DFT results

Compound & Space group & System & measured & Method & Remark & Result \\
\hline
NiCuAl2 & P4mm & - & - & WC & - & calculated bandgap energy 0.00 eV \\
ThPt3 & Pm-3m & - & - & r2SCAN+SOC & - & E$_{form}$ -1.09 eV per atom \\
IrCo2Cu2Al10 & P4mm & +2% biaxial strain in the (001) plane & - & PET-OMAD-S (machine-learned potential) & - & E$_{strained}$ − E$_{unstrained}$ 7.344 meV/atom; average in-plane stress (tensile positive) 3.742 GPa \\
La2CoZrO6 & Fm-3m & on the lattice of La2CoTiO6 & - & PBE & doubtful & net magnetic moment μ 0.09 μB/atom \\
Ca2AuGaO4 & P4/mmm & - & - & MACE-MPA-0 (machine-learned potential) & - & G$_{H}$ 33.38 GPa; VRH-averaged elastic modulus E 89.90 GPa; C$_{11}$ 214.4 GPa; C$_{12}$ 158.0 GPa; C$_{13}$ 16.79 GPa; C$_{33}$ 143.6 GPa \\
Ba2PbSn3O9 & P4/mmm & +1% uniaxial strain along [100] & - & r2SCAN & doubtful & hole conductivity effective mass (directional harmonic mean) 1.245 m₀ \\
monoclinic ordered W$_{0.5}$Mo$_{0.5}$Te$_{2}$ & Cm & at a pressure of 3 GPa & - & PBE+D3(BJ) & doubtful & ε(0) 20.3 \\
cubic Ca$_{2}$AlVO$_{6}$ & Fm$\bar{3}$m & at a pressure of 6 GPa & - & r2SCAN & - & V/N 10.1 Å³ per atom \\
tetragonal ordered Zr$_{0.5}$Ti$_{0.5}$S$_{2}$ & P$\bar{4}$m2 & - & - & LDA & doubtful: the gap is so narrow that the bands may be crossed or inverted & calculated E$_{g}$ (direct) 0.218 eV \\
Nb4C3N & Pm-3m & - & - & LAK & doubtful & electronic DOS in a window of about ±0.2 eV centered on the Fermi energy 0.352 states/eV per atom \\
trigonal ordered GaP$_{0.25}$As$_{0.75}$ & P3m1 & at a pressure of 6 GPa & - & PBE & - & V/N 21.3 Å³ per atom \\
cubic perovskite potassium niobate & - & ε = -2.4% along [111], all other strain components zero & - & rev-vdW-DF2 & doubtful: the result may have an error that comes from the set-up or the analysis & average electron effective mass 0.38 m₀ \\
ScGe$_{2}$SbS$_{5}$ & - & two-dimensional structure & - & r2SCAN & - & lattice parameter a 3.818 Å; mean NN distance 2.635 Å; geometric thickness (center to center of the outermost atoms) 12.42 Å \\
rhombohedral ScGa$_{2}$AlS$_{6}$ & R3 & - & - & PET-MAD-S 1.6 (machine-learned potential) & - & wavenumber of the lowest-lying optical phonon at the Brillouin zone centre (negative if imaginary) 89.21 cm-1 \\
Bi3Sb3Se2STe6 & - & sheet, +4.5% uniaxial strain in its plane, at right angles to a shortest lattice vector & - & HSE06 & - & calculated E$_{g}$ (direct) 1.335 eV \\
Ru5Rh & P-6m2 & - & - & TPSS & doubtful: it includes the strain energy of another functional's geometry & E$_{form}$ 0.01 eV per atom \\
monoclinic ordered Hf$_{0.25}$Ti$_{0.75}$O$_{2}$ & P2/c & P2/c ordered phase, 50% dissimilar pairs & - & PBE & doubtful: it includes the strain energy of another functional's geometry & E$_{form}$ -3.16 eV per atom \\
PbNi2O3 & Cmmm & at 6 GPa & - & r2SCAN & - & distance from Ni to its farthest first-shell neighbor 1.880 Å; volume strain ε$_{V}$ -5.673 % \\
rock salt zinc oxide & Fm$\bar{3}$m & - & ZnO (P63mc): volume 11.90 Å³/atom (293 K, diffraction) & rigid-ion Morse (force field) & - & V/N 9.1 Å³ per atom \\
MgAl2SnO6 & R32 & at 4 GPa & - & CHGNet 0.3.0 (machine-learned potential) & - & V/N 9.7 Å³ per atom \\
trigonal MoCoAl & P31m & - & - & PBE & - & theoretical density 7.352 g/cc; mean NN distance 2.443 Å; lattice parameter a 6.200 Å; lattice parameter c 3.701 Å; mean distance d$_{avg}$ of the 9 nearest atoms from the Al site 2.529 Å \\
cubic LiLu$_{4}$AlSe$_{8}$ & F$\bar{4}$3m & +2.4% equibiaxial strain in (110) & - & PET-MAD-S 1.6 (machine-learned potential) & - & V/N 26.4 Å³ per atom \\
HfZr2Nb2N5 & Cm & +1.5% uniaxial strain along [010] & - & PBEsol & - & lattice parameter a 10.43 Å; unit cell dimension b 3.203 Å; lattice parameter c 7.754 Å; theoretical density 9.081 g/cc; mean NN distance 2.191 Å; minimum first-shell distance around Hf 2.158 Å \\
BiSbSe$_{3}$ & - & two-dimensional structure, in-plane ε$_{xx}$ = ε$_{yy}$ = +1.2% & - & HSE06 & doubtful & E$_{vac}$ − E$_{VBM}$ 6.25 eV \\
rhombohedral ordered ZnSe$_{0.5}$Te$_{0.5}$ & R3m & +0.5% equibiaxial strain in (0001) & - & PBEsol & - & perpendicular strain ε$_{⊥}$ along the (0001) normal -0.319 % \\
InGaAl2N4 & P3m1 & - & - & HSEsol & - & calculated bandgap energy 2.27 eV \\
InGaSSe & - & two-dimensional structure, in-plane ε$_{xx}$ = ε$_{yy}$ = +1.5% & - & SevenNet-0 (machine-learned potential) & - & E$_{strained}$ − E$_{unstrained}$ 2.949 meV/atom; mean in-plane 2D stress (positive = tensile) 0.940 N/m \\
monoclinic CrPt$_{2}$CoO$_{4}$ & C2/m & - & - & PBEsol & doubtful & electronic DOS in a window of about ±0.2 eV centered on the Fermi energy 0.186 states/eV per atom; spin polarization near the Fermi level -5.92 % \\
tetragonal HfSi$_{5}$N$_{8}$ & I$\bar{4}$ & - & - & PBE+rVV10L & - & E$_{form}$ -1.06 eV per atom \\
trigonal CaZn$_{2}$Sb$_{2}$ & P$\bar{3}$m1 & at a pressure of 2 GPa & - & PBE & - & volume strain ε$_{V}$ -4.094 % \\
trigonal MoSSe & P$\bar{3}$m1 & ε = +4.5% along [0001], all other strain components zero & - & PBE+D3(BJ) & - & ε(0) 12.9 \\
tetragonal HfZr$_{2}$TiO$_{8}$ & P$\bar{4}$2m & +1.5% biaxial strain in (001), no Poisson relaxation & - & PBE & doubtful & hole conductivity effective mass (directional harmonic mean) 2.507 m₀ \\